Calculated properties

ZnPbS2 (No. 156) | LDA | volume 22 Å3/atom
SnZn7S4Se4 (No. 65) | MACE-MPA-0 (machine-learned potential) | volume 19 Å3/atom
PbRb2O3 (No. 36), -2% biaxial strain parallel to (001) | PET-MAD-S 1.6 (machine-learned potential) | volume 20 Å3/atom; vs expt.: unstrained PbRb2O3 (Cmc21): volume = 20.34 Å³/atom (diffraction)
In8P3As5 (No. 6), -1% biaxial strain parallel to (001) | PBEsol | volume 27 Å3/atom
AuCu3-type MgPd3 | LDA | volume 14 Å3/atom
CrTaS2Se2 (P3m1), -0.75% biaxial strain in the (0001) plane | rev-vdW-DF2 | volume 19 Å3/atom
MoWNb2 (No. 10) | r²SCAN | volume 17 Å3/atom
wurtzite indium monophosphide, -1% biaxial strain parallel to (0001) | PET-OMAD-S+D3(BJ) (machine-learned potential) | volume 24 Å3/atom; vs expt.: unstrained InP (F-43m): volume = 25.27 Å³/atom (diffraction)